Relaxed structures from a DFT study of β-Ga2O3 (C2/m) with B on 1.67% of the Ga sites (6.3×10²⁰ cm⁻³); periodic array of neutral dopants, site beside 4 O, at the undoped r2SCAN lattice

They can include metastable forms, forms that only their symmetry keeps from distorting, and reference structures, such as a clean host or a free molecule. Many lattices were held, and may come from another functional.

A doped cell (1 B, 59 Ga and 90 O atoms), relaxed in r2SCAN on the undoped crystal's lattice:
150
Lattice="7.5168 7.5993 -5.6385 7.5168 -7.5993 -5.6385 -10.8679 0 -5.6456" pbc="T T T"
Ga 4.864 0 -15.252
O 1.589 -0.006 -14.75
O 5.337 0.004 -13.479
Ga 2.065 -3.039 -12.973
Ga 2.065 -0.001 -12.973
Ga 2.079 3.041 -12.959
Ga 8.155 -1.52 -12.917
O 3.061 -1.52 -12.684
O 3.063 1.515 -12.678
O 9.169 -0.009 -12.633
Ga -1.128 -3.041 -12.322
Ga 4.958 -1.52 -12.317
Ga -1.128 0.001 -12.322
Ga 11.075 0.004 -12.328
Ga 4.967 1.536 -12.32
Ga -1.14 3.047 -12.317
O 12.972 -0.033 -11.679
O 0.76 -3.053 -11.638
O 6.842 -1.52 -11.61
O 0.76 0.013 -11.638
O 6.857 1.516 -11.627
O 0.771 3.086 -11.616
O 10.924 -1.52 -10.985
O -1.294 -4.574 -10.913
O 4.797 -3.051 -10.928
O -1.295 -1.52 -10.938
O 4.797 0.011 -10.928
O -1.294 1.535 -10.913
O 10.937 1.513 -10.926
O 4.804 3.062 -10.925
O -1.32 4.562 -10.926
Ga 12.835 -1.52 -10.266
Ga 0.608 -4.586 -10.236
Ga 6.687 -3.044 -10.221
Ga 0.597 -1.52 -10.233
Ga 6.687 0.004 -10.221
Ga 0.608 1.546 -10.236
Ga 12.824 1.524 -10.247
Ga 6.706 3.047 -10.242
Ga 0.564 4.598 -10.237
O -3.653 -6.081 -9.916
O 2.518 -4.67 -9.907
O -3.652 -3.045 -9.928
O 8.611 -3.041 -9.89
O 2.505 -1.52 -9.915
O -3.652 0.006 -9.928
O 8.611 0.002 -9.89
O 2.518 1.63 -9.907
O -3.653 3.041 -9.916
O 8.615 3.031 -9.889
O -3.649 6.079 -9.915
O 2.568 4.857 -9.776
Ga -2.648 -4.558 -9.612
Ga 3.457 -3.089 -9.627
Ga -2.654 -1.52 -9.646
Ga 9.61 -1.52 -9.622
Ga 3.457 0.049 -9.627
Ga -2.648 1.519 -9.612
Ga 9.616 1.521 -9.6
Ga 3.504 3.199 -9.614
Ga -2.653 4.559 -9.613
B 3.046 6.079 -9.252
O 0.276 -6.124 -9.081
O -5.925 -4.562 -9.088
O 6.34 -4.564 -9.072
O 0.269 -3.058 -9.09
O -5.9 -1.52 -9.059
O 6.34 -1.52 -9.064
O 0.269 0.019 -9.09
O -5.925 1.523 -9.088
O 6.34 1.524 -9.072
O 0.276 3.085 -9.081
O 6.336 4.545 -9.068
O -5.927 4.566 -9.112
O 0.163 6.079 -9.056
O 3.724 6.079 -8.041
O 3.941 -3.051 -7.854
O -2.136 -1.52 -7.902
O 10.108 -1.52 -7.851
O 3.941 0.012 -7.854
O 3.933 -6.112 -7.841
O 10.107 -4.566 -7.827
O -2.18 -4.548 -7.838
O -2.18 1.508 -7.838
O 10.107 1.527 -7.827
O 3.933 3.072 -7.841
O -2.18 4.556 -7.841
O 10.08 4.56 -7.844
Ga 0.675 -6.078 -7.288
Ga 6.821 -4.558 -7.302
Ga 0.695 -3.044 -7.302
Ga -5.417 -1.52 -7.276
Ga 6.826 -1.52 -7.295
Ga 0.695 0.004 -7.302
Ga -5.438 1.518 -7.32
Ga 6.821 1.518 -7.302
Ga 0.675 3.038 -7.288
Ga 6.828 4.555 -7.312
O 7.819 -6.075 -7.002
O 1.689 -4.571 -7.017
O -4.45 -3.05 -6.991
O 7.828 -3.041 -7.013
O 1.69 -1.52 -7.024
O -4.45 0.01 -6.991
O 7.828 0.001 -7.013
O 1.689 1.531 -7.017
O -4.454 3.045 -7.039
O 7.819 3.036 -7.002
O 1.652 4.569 -6.995
O 7.812 6.079 -7.007
Ga 3.59 -4.564 -6.697
Ga -2.525 -2.987 -6.656
Ga -8.67 -1.52 -6.704
Ga 3.592 -1.52 -6.702
Ga -2.525 -0.053 -6.656
Ga -8.657 1.513 -6.678
Ga 3.59 1.524 -6.697
Ga -2.55 3.023 -6.681
Ga 3.559 4.555 -6.69
O 5.474 -4.57 -6.004
O -0.612 -3.083 -5.995
O -6.781 -1.52 -5.983
O 5.478 -1.52 -5.997
O -0.612 0.044 -5.995
O -6.745 1.473 -5.977
O 5.474 1.53 -6.004
O -0.66 3.043 -5.989
O 5.455 4.593 -6.04
O -2.655 -1.52 -5.364
O 3.42 -3.036 -5.286
O -8.837 -0.002 -5.288
O 3.42 -0.004 -5.286
O -2.713 1.498 -5.287
O 3.42 3.046 -5.288
Ga 5.301 -3.035 -4.587
Ga -0.9 -1.52 -4.593
Ga -6.953 -0.038 -4.598
Ga 5.301 -0.005 -4.587
Ga -0.811 1.512 -4.603
Ga 5.307 3.036 -4.609
O 1.056 -1.52 -4.258
O 1.098 1.528 -4.251
O -4.949 -0.297 -4.137
Ga 2.071 -3.03 -3.984
Ga 2.071 -0.01 -3.984
Ga -4.013 1.36 -3.976
Ga 2.099 3.039 -3.962
O -1.181 0.015 -3.43
O 2.563 0 -2.206
Ga -0.689 0.005 -1.674

A doped cell (1 B, 59 Ga and 90 O atoms), relaxed in r2SCAN on the undoped crystal's lattice:
150
Lattice="7.5168 7.5993 -5.6385 7.5168 -7.5993 -5.6385 -10.8679 0 -5.6456" pbc="T T T"
Ga 4.879 -0.004 -15.265
O 1.581 -0.011 -14.753
O 5.346 -0.001 -13.488
Ga 2.062 -3.033 -12.974
Ga 2.062 -0.007 -12.974
Ga 2.068 3.025 -12.966
O 3.068 -1.52 -12.681
O 9.2 -0.006 -12.657
O 3.066 1.507 -12.681
Ga 11.117 -0.036 -12.443
Ga -1.132 -3.041 -12.326
Ga 4.976 -1.52 -12.325
Ga -1.132 0.001 -12.326
Ga 4.974 1.513 -12.328
Ga -1.128 3.049 -12.312
O 12.98 -0.023 -11.685
O 0.753 -3.044 -11.633
O 6.872 -1.52 -11.631
O 0.753 0.005 -11.633
O 6.865 1.522 -11.629
O 0.776 3.073 -11.618
O 10.941 -1.52 -11.031
O -1.294 -4.574 -10.91
O 4.81 -3.042 -10.93
O -1.307 -1.52 -10.907
O 4.81 0.002 -10.93
O -1.294 1.535 -10.91
O 10.941 1.527 -10.943
O 4.802 3.04 -10.925
O -1.296 4.56 -10.925
Ga 12.83 -1.52 -10.277
Ga 12.813 1.518 -10.258
Ga 0.596 -4.576 -10.225
Ga 6.709 -3.035 -10.23
Ga 0.588 -1.52 -10.225
Ga 6.709 -0.005 -10.23
Ga 0.596 1.536 -10.225
Ga 6.699 3.032 -10.22
Ga 0.635 4.605 -10.234
O -3.655 -6.088 -9.918
O 2.506 -4.635 -9.914
O -3.642 -3.039 -9.899
O 8.628 -3.04 -9.899
O 2.496 -1.52 -9.906
O -3.642 -0.001 -9.899
O 8.628 0 -9.899
O 2.506 1.595 -9.914
O -3.655 3.049 -9.918
O 8.608 3.035 -9.897
O 2.619 4.831 -9.86
O -3.647 6.079 -9.921
Ga 9.64 -1.52 -9.651
Ga -2.651 -4.566 -9.616
Ga 3.468 -3.077 -9.624
Ga -2.644 -1.52 -9.584
Ga 3.468 0.037 -9.624
Ga -2.651 1.527 -9.616
Ga 9.628 1.525 -9.615
Ga 3.467 3.175 -9.632
Ga -2.638 4.563 -9.626
B 3.429 6.079 -9.604
O 0.301 -6.125 -9.084
O -5.92 -4.563 -9.096
O 6.345 -4.549 -9.071
O 0.226 -3.048 -9.068
O -5.899 -1.52 -9.072
O 6.349 -1.52 -9.069
O 0.226 0.009 -9.068
O -5.92 1.524 -9.096
O 6.345 1.509 -9.071
O 0.301 3.086 -9.084
O -5.936 4.571 -9.114
O 0.176 6.079 -9.075
O 6.35 4.524 -9.043
O 3.859 6.079 -8.147
O 3.928 -6.08 -7.863
O 10.099 -1.52 -7.856
O 3.928 3.04 -7.863
O -2.177 -4.56 -7.839
O 10.106 -4.567 -7.833
O 3.928 -3.046 -7.845
O -2.236 -1.52 -7.772
O 3.928 0.006 -7.845
O -2.177 1.52 -7.839
O 10.106 1.527 -7.833
O -2.17 4.561 -7.85
O 10.086 4.56 -7.844
Ga 0.69 -6.082 -7.289
Ga 6.822 -4.554 -7.3
Ga 0.641 -3.032 -7.273
Ga -5.421 -1.52 -7.298
Ga 6.827 -1.52 -7.295
Ga 0.641 -0.008 -7.273
Ga -5.449 1.534 -7.327
Ga 6.822 1.514 -7.3
Ga 0.69 3.043 -7.289
Ga 6.854 4.55 -7.288
Ga 0.683 6.079 -7.313
O 7.831 -6.065 -6.998
O 1.655 -4.546 -6.999
O -4.461 -3.058 -7.003
O 7.828 -3.039 -7.005
O 1.654 -1.52 -6.999
O -4.461 0.018 -7.003
O 7.828 0 -7.005
O 1.655 1.506 -6.999
O 7.831 3.025 -6.998
O -4.451 3.053 -7.042
O 1.683 4.566 -7.018
O 7.831 6.079 -7.001
Ga 3.6 4.595 -6.804
Ga 3.572 -4.564 -6.687
Ga -8.649 -1.52 -6.687
Ga 3.573 -1.52 -6.693
Ga -8.644 1.511 -6.674
Ga 3.572 1.524 -6.687
Ga -2.543 3.047 -6.689
Ga -2.581 -3.052 -6.631
Ga -2.581 0.012 -6.631
O 5.477 -4.558 -6.005
O -0.707 -3.008 -5.964
O -6.765 -1.52 -5.998
O 5.478 -1.52 -5.999
O -0.707 -0.032 -5.964
O -6.741 1.486 -5.98
O 5.477 1.518 -6.005
O -0.652 3.038 -5.991
O 5.463 4.582 -6.047
O 3.413 -3.03 -5.282
O -8.813 -0.001 -5.287
O 3.413 -0.01 -5.282
O -2.715 1.519 -5.287
O 3.424 3.033 -5.305
O -2.898 -1.52 -5.03
Ga 5.307 -3.036 -4.598
Ga -6.882 -0.046 -4.595
Ga 5.307 -0.004 -4.598
Ga -0.818 1.527 -4.582
Ga 5.297 3.042 -4.62
Ga -0.936 -1.52 -4.517
O 1.091 1.524 -4.259
O 1.04 -1.52 -4.247
O -4.898 -0.271 -4.221
Ga 2.066 -3.026 -3.978
Ga 2.066 -0.014 -3.978
Ga -4.05 1.385 -3.993
Ga 2.111 3.034 -3.976
O -1.166 0.035 -3.404
O 2.569 -0.001 -2.206
Ga -0.663 0.009 -1.65
